First-principles data

formula; space group; system; functional; calculated band gap [eV]; measured
In5N2As2Sb; R3m, rhombohedral; under uniaxial strain of -1% in the [0001] direction; SOGGA; 0.00; -
C20H14N4; P-1, triclinic; -; evGW0@PBEsol; 3.94; -
Ta8Co2AlGa; P422; -2% biaxial strain in the (001) plane; mBEEF; 0.00; -
Li8Cu; I4/mmm, tetragonal; +2% isotropic strain within the (100) plane; BEEF-vdW; 0.00; -
lanthanum fluorosulfide; P4/nmm, tetragonal; -; GW (G₀W₀@PBE); 2.67; band gap = 2.71 eV (powder, diffuse reflectance)
PdAg; Pmmn, orthorhombic; -; DFT-r2SCAN; 0.00; -
Li2AgF3; P-3m1, trigonal; under an applied pressure of 6 GPa; LAK; 2.84; -
NaGeBiTe3; P3m1, trigonal; under uniaxial strain of -1% in the [0001] direction; DFT-r2SCAN; 1.17; -
C14H10N4O4; P-1, triclinic; under uniaxial strain of -0.8% in the [100] direction; DFT-r2SCAN; 2.84; -
GaNi3; R-3m, rhombohedral; -; DFT-PBEsol; 0.00; GaNi3 (Cu3Au type, Pm-3m): band gap = 0 eV (a metal, no gap)
Rh3Ni5; I-4m2; -; PBEsol+DMFT; 0.00; -
α-V2O5; Pmmn; +4.5% shear strain between [001] and [010]; rSCAN; 1.96; unstrained V2O5 (orthorhombic layered (Pmmn)): optical gap = 2.38 eV (optical reflectance)
Na2BrI; Imma, orthorhombic; -; DFT-PBEsol; 3.41; -
CoPtAg2Al4; P4mm, tetragonal; -; DFT (LDA); 0.00; -
BaSrAg2O8; P1, triclinic; -; GW (G₀W₀@r2SCAN); 2.09; -
ReAu3Cu; C2/c, monoclinic; -3% biaxial strain parallel to (100), zero out-of-plane strain; DFT-r2SCAN; 0.00; -
TiO2; P63/mmc; -; DFT-r2SCAN; 3.78; TiO2 (anatase, I41/amd): band gap = 3.2 eV
Ta3NbO10; Cm, monoclinic; -; vdW-DF-cx; 1.86; -
scheelite-type calcium molybdate; I41/a, tetragonal; +1.6% isotropic strain within the (100) plane; HSEsol; 4.97; unstrained CaMoO4 (tetragonal scheelite, I41/a): band gap = 4.5 eV (single crystal, optical absorption)
GeBiSbS4; -; two-dimensional (2D) nanosheet; SCAN+rVV10; 0.25; -
Ni5TlAs; P4/mmm, tetragonal; -; LAK; 0.00; -
C4S6; P21/c, monoclinic; -2% isotropic strain within the (010) plane; r2SCAN+D3(BJ); 1.81; -
UGeSe; I4/mmm; +1.5% uniaxial strain along [001], other dimensions held; DFT (LDA); 0.00; -
MgScAu4Zn2; R3m, rhombohedral; R3m-type order, 50% pairs of dissimilar atoms; v2-sregTM; 0.00; -